TlThF5 (P-1) by DD-r2SCANH with spin-orbit coupling => calculated band gap 7.17 eV
spinel CdIn₂Se₄ by HSE => calculated band gap 1.09 eV [measured: CdIn2Se4 (α, P-42m): band gap 1.55 eV (indirect, photoconductivity)]
monoclinic GeP by HSE => calculated band gap 1.50 eV [measured: band gap 0.9 eV]
LuOCl (P4/nmm) by GGA-PBE => calculated band gap 4.50 eV
CsAuTeS₂ (C2/c) by DD-r2SCANH with spin-orbit coupling => calculated band gap 2.58 eV
Au₃In₃P₄ (R3m) by HSE => calculated band gap 0.82 eV
Y2Bi4Se9 (P-3m1) by HSE => calculated band gap 1.01 eV
LiPbH₃ (Pm3̄m) by HSE06 with spin-orbit coupling => calculated band gap 0.00 eV
MgZnTiO₄ (P4₃22) by DD-r2SCANH with spin-orbit coupling => calculated band gap 5.39 eV
Rb₂PtH₂ (I4/mmm) by HSE => calculated band gap 2.03 eV
TlAg₂AuS₂ (C2/m) by r2SCAN+rVV10 => calculated band gap 0.87 eV
Rb₂HfO₃ (Cmcm) by G0W0 with spin-orbit coupling => calculated band gap 5.96 eV
K₂Cd(N₃)₄ (C2) by r²SCAN => calculated band gap 3.40 eV
Li2BeO2 (P21/c) by HSE => calculated band gap 7.56 eV
NdSmO3 (Cm) by HSE (remark: 4f levels left out) => calculated band gap 5.12 eV
Ti₂PTe₂ (P3̄m1) by r2SCAN+D4 => calculated band gap 0.00 eV [measured: Ti2PTe2 (rhombohedral tetradymite type, R-3m): band gap 0 eV (metallic, no gap)]
Li3Ba2TaN4 (C2/c) by HSE => calculated band gap 3.41 eV
La₂Pt₃Sn₃ (P6₃/mcm), no spin by r²SCAN => calculated band gap 0.00 eV
ZnBrCl (Pmm2) by HSE => calculated band gap 4.33 eV
(H₃O)H₃SCl₂ (Pm) by r2SCAN+D4 => calculated band gap 5.39 eV
Fr2GeRnF6 (I4/mmm) by HSE => calculated band gap 6.71 eV
ThCrSi (P4/nmm) by GGA-PBE => calculated band gap 0.00 eV
MnFeO₂(OH)₂ (Fdd2) by r2SCAN+U => calculated band gap 1.04 eV
ramsdellite TiO2 (Pnma) by r2SCAN+rVV10 => calculated band gap 2.98 eV [measured: TiO2 (anatase, I41/amd): band gap 3.26 eV]
Cs₃SrInPb₃ (Cmc2₁) by HSE => calculated band gap 0.90 eV
Na₂MgBeF₆ (Fm3̄m) by GW (G₀W₀@r2SCAN) => calculated band gap 12.07 eV
TlPbBiF₆ (Imm2) by G0W0 with spin-orbit coupling => calculated band gap 5.81 eV
K₂LaBiTe₄ (R3̄m) by HSE06+D3 => calculated band gap 1.71 eV
half-Heusler LiZnSb by HSE => calculated band gap 1.17 eV
NaCu₃Se₂ (P2/c) by HSE => calculated band gap 1.22 eV
BaMnO₂ (P3₁21) by r2SCAN+U => calculated band gap 1.94 eV
KMgHg6 (P4/mmm) by r²SCAN => calculated band gap 0.00 eV